Computed values

crystal & space group & system & functional & remark & result & expt. \\
\hline
MgZrN2 & R-3m, No. 166 & (11-20) face, 9.7 Å film & r2SCAN+rVV10 & - & electron affinity 2.39 eV & - \\
hcp magnesium & P63/mmc, No. 194 & (0001) face, 15.5 Å film & PBE & - & electron work function 3.75 eV & work function = 3.84 eV (hcp, (0001) face) \\
Sn3GeO8 & Immm, No. 71 & Sb at the Sn position (site 2 of 2), 1 in 6 & revPBE+D3(BJ) & - & theoretical largest gap near E_F 0.482 eV; theoretical energy gap between occupied and unoccupied states 0.000 eV & - \\
LaSi2TaO8 & I-4m2 & (100) surface, 6.9 Å film & PBE & - & electron affinity 3.94 eV & - \\
AgI & I4/mmm & Te substituting for I, under -0.8% of biaxial strain in the (001) plane, 1 in 16 & r²SCAN & - & theoretical largest gap near E_F 0.555 eV; theoretical energy gap between occupied and unoccupied states 0.000 eV & undoped AgI (phase not stated): band gap = 2.8 eV (298 K) \\
cadmium germanium nitride (CdGeN2) & P3m1, No. 156 & (11-20) face, 4.9 Å film & PBEsol & - & electron affinity 5.12 eV & - \\
ε-tantalum nitride & P-62m, No. 189 & (10-10) face, 16.5 Å film & AM05 & doubtful: it includes the strain energy of another functional's geometry & γ_surf 3.07 J/m² & - \\
Nb & Im-3m & (110) surface, 11.7 Å film & PBEsol & - & electron work function 4.63 eV & work function = 4.63 eV ((110) face) \\
CoCu & P-6m2, No. 187 & (11-20) face, 7.4 Å film & PBEsol & - & mean nearest-neighbour (NN) spacing 2.353 Å; slab thickness between the outermost nuclei 6.114 Å; minimum nearest-neighbour distance 2.279 Å & - \\
Mn2Co2Al3In & Fmmm, No. 69 & - & PBE & - & magnetic moment per atom 0.38 Bohr magnetons per atom & - \\
cobalt chromite spinel & - & - & HSE06 & - & theoretical largest gap near E_F 4.090 eV; theoretical energy gap between occupied and unoccupied states 4.090 eV; highest spin moment of any atom 2.946 μB & band gap = 2.5 eV (single crystal, 10 K, optical conductivity onset from reflectivity) \\
nickel trialuminide (NiAl3) & R-3m, No. 166 & (11-20) face, 7.2 Å film & SevenNet-l3i5 (machine-learned potential) & - & γ_surf 1.22 J/m² & - \\
GaSbSe2Te & R3m, No. 160 & two-dimensional crystal, 2 layers & LDA & doubtful & electron work function 5.49 eV & - \\
InTe & R3m & sheet, 2 layers & vdW-DF-cx & - & cleavage energy 0.29 J/m² & - \\
Sn3SiO8 & Cmmm & neutral H interstitial, 24-atom cell & PBEsol & - & largest displacement of a host atom 0.283 Å & - \\
perovskite-type RbNbO3 & Amm2 & neutral O vacancy (next to 1 Nb), 30-atom cell & r²SCAN & - & largest displacement of a host atom 0.496 Å & - \\